InGa3Se4 (space group Pm-3m); HISS; V/N: 21.5 Å³/atom
WSnS4 (space group Cm); r2SCAN+rVV10; unit cell dimension a: 12.14 Å; cell parameter along the b axis: 3.360 Å; c lattice constant: 6.259 Å
Heusler Ni2MnIn; PBEsol; V/N: 13.2 Å³/atom [experimental value: volume = 13.96 Å³/atom (diffraction)]
Sr3LiAu2Sn3 (space group R32); r2SCAN (remark: doubtful: the cell and its end members may not have kept one structure); energy of mixing ΔE_mix (reference states: SrLiSn and SrAuSn, both in space group P-6m2): 10.05 meV per atom